| Compound | Space group | Case | experiment | Theory | Remark | Result |
|---|---|---|---|---|---|---|
| TiTa₂Nb₂Ru₅ | No. 123 | - | - | r²SCAN | - | cell parameter a 3.063 Å; c lattice constant 16.59 Å; volumetric mass density 11.75 g/cm3; ⟨d_NN⟩ 2.690 Å; smallest first-neighbour distance of ruthenium 2.659 Å; longest Ru–neighbour distance in the first coordination sphere 3.209 Å |
| ordered Hf₀.₄Zr₀.₆C | No. 166 | - | - | PET-OMAD-S (machine-learned potential) | - | bulk modulus B_0 227 GPa |
| TaW2Mo2 | C2/m | - | - | PET-OMat-S (machine-learned potential) | - | volume 16.4 Å³/atom |
| B1 LiF | - | under biaxial strain of +1% in the (001) plane | unstrained LiF (Fm-3m): band gap = 13.6 eV (direct, at zone centre) | HSE06@PBE | - | computed bandgap 10.91 eV |
| Ag2FeAlF7 | Imma | - | - | PBE+U | - | largest on-site spin moment 3.790 μB |
| YScN2 | P4/mmm | - | - | optB86b-vdW | - | volume 13.0 Å³/atom |
| WFe | Cmmm | -3.6% biaxial strain in the (001) plane | - | r²SCAN | - | net magnetic moment μ 0.00 μB/atom |
| Cd₃SSeTe | No. 156 | - | - | GGA-PBEsol | without LO-TO splitting | top zone-centre optical mode 280 cm⁻¹ |
| ordered Mg₀.₂₅Zn₀.₇₅O | No. 156 | - | - | GGA-PBE | - | volume 12.3 Å³/atom |
| 1T-TaS₂ | - | - | TaS2 (hexagonal): formation enthalpy = -354 kJ/mol (298 K) | LDA | doubtful: it includes the strain energy of another functional's geometry | formation enthalpy -1.21 eV atom⁻¹ |
| ordered CsSnBr₁.₅I₁.₅ | No. 47 | - | CsSnBr1.5I1.5 (alloy, Pm-3m): band gap = 1.56 eV (diffuse reflectance) | r²SCAN | - | computed bandgap 0.56 eV |
| LaFeBi | Pnma | - | - | GGA-PBE | - | formation enthalpy -0.26 eV atom⁻¹ |
| Mn₃Ni₂AgP₃ | No. 38 | under biaxial strain of +1.6% in the (001) plane | - | GGA-PBEsol | - | DOS near E_F (about ±0.2 eV) 0.686 states/eV per atom; degree of spin polarisation around E_F -28.95 %; largest on-site spin moment 2.329 μB; energy difference ΔE with respect to the unstrained lattice 3.765 meV/atom; average in-plane stress (σ_xx + σ_yy)/2 (tensile > 0) 3.353 GPa |
| AlB₃Sb₂P₂ | No. 25 | - | - | HSE | - | computed bandgap 0.00 eV |
| rock-salt PbSe | No. 225 | uniaxial strain ε = +0.8% along [110] | unstrained PbSe (rock-salt, Fm-3m): zone-centre TO phonon = 5.5 meV | GGA-PBEsol | without LO-TO splitting | top zone-centre optical mode 50 cm⁻¹ |
| wurtzite InP | P63mc | - | - | GGA-PBEsol | - | frequency of the lowest Γ-point optical mode (negative values denote imaginary frequencies) 51.89 cm⁻¹ |
| MgBe2P2 | P-3m1 | - | - | PET-OMat-S (machine-learned potential) | without LO-TO splitting | top zone-centre optical mode 503 cm⁻¹ |
| FeO | No. 225 | - | ordered moment = 4.03 μB (for Fe, for the composition Fe₀.₉₉O, at 8 K, by neutron diffraction, on a powder) | GGA-PBEsol | - | DOS near E_F (about ±0.2 eV) 0.652 states/eV per atom; average Fermi velocity 3.151 10⁵ m/s; degree of spin polarisation around E_F -93.06 %; largest on-site spin moment 3.604 μB |
| WTiSi₂ | No. 187 | - | - | GGA-PBE | - | C13 147.8 GPa; C33 322.7 GPa; C44 135.4 GPa; polycrystalline Poisson's ratio ν (Hill average) 0.293; v_L (polycrystal) 5.909 km/s; v_t (polycrystal) 3.200 km/s |
| ordered Cd₀.₅Hg₀.₅BeS₂ | No. 156 | - | - | GGA-PBE | - | computed bandgap 1.21 eV |
| LuCuF₂Cl₂ | No. 99 | - | - | r²SCAN+rVV10 | - | electron effective mass m* 0.39 m₀ |
| TiPtSi | No. 62 | under biaxial strain of -1% in the (010) plane | - | PET-MAD-S 1.6 (machine-learned potential) | - | frequency of the lowest Γ-point optical mode (negative values denote imaginary frequencies) 70.14 cm⁻¹ |
| ordered In₀.₅Ga₀.₅P | No. 156 | - | - | GGA-PBEsol | - | formation enthalpy -0.27 eV atom⁻¹ |
| K₂AgGaCl₆ | No. 225 | under biaxial strain of -1% in the (111) plane | - | PET-OMAD-S (machine-learned potential) | - | volume 24.7 Å³/atom |